Simulation summary

According to PET-OMat-S+D3(BJ) (machine-learned potential), SrCaTi2O6 (P4/mmm) has a mean atomic volume of 11.8 Å³/atom. At the PBE level, Ta2WCo9 (P-3m1) shows a mean atomic volume of 11.8 Å³/atom. At the LDA level, CsPbBr3 (I4/mcm) shows a mean atomic volume of 37.1 Å³/atom. As measured, CsPbBr3 (Pnma) has a volume of 39.83 Å³/atom (diffraction). According to SCAN, cubic PbHfO3 (Pm-3m) has a mean atomic volume of 13.8 Å³/atom. When PbHfO3 (Pbam) is measured, the volume is 13.97 Å³/atom (diffraction). According to PET-MAD-S 1.6 (machine-learned potential), Li6MoO6 (R-3) has a mean atomic volume of 9.7 Å³/atom. At the PBE level, zinc-blende GaBi shows a mean atomic volume of 33.4 Å³/atom. According to r2SCAN, ordered Sn0.5Ge0.5 (Pmma) has a mean atomic volume of 28.8 Å³/atom. According to GFN1-xTB (tight binding), GaAlAs2 (Cm) (-1.6% uniaxial strain along [100]) has a mean atomic volume of 22.6 Å³/atom. According to Stillinger-Weber (force field), Cd5ZnS6 (Cm) has a mean atomic volume of 23.9 Å³/atom. At the PBE+U level, La2CoGaO6 (R-3) shows a mean atomic volume of 11.7 Å³/atom. According to PBE, Nd2Fe15Ga2 (R-3m) has a mean atomic volume of 13.8 Å³/atom. At the PET-OMat-S (machine-learned potential) level, Sr2PbMgNb2O9 (P-3m1) shows a mean atomic volume of 13.4 Å³/atom. At the PBE level, Ta2VCrNi2 (Amm2) shows a mean atomic volume of 13.7 Å³/atom. At the AM05 level, NiPt (R-3m) shows a mean atomic volume of 12.9 Å³/atom. At the MACE-MPA-0 (machine-learned potential) level, Hf4SnGeSi2O16 (P-4m2) (+0.8% uniaxial strain along [001]) shows a mean atomic volume of 11.9 Å³/atom. According to PET-OMat-S (machine-learned potential), layered perovskite KLaTiO4 has a mean atomic volume of 14.6 Å³/atom. Measurements on it find a volume of 14.20 Å³/atom (298 K, diffraction).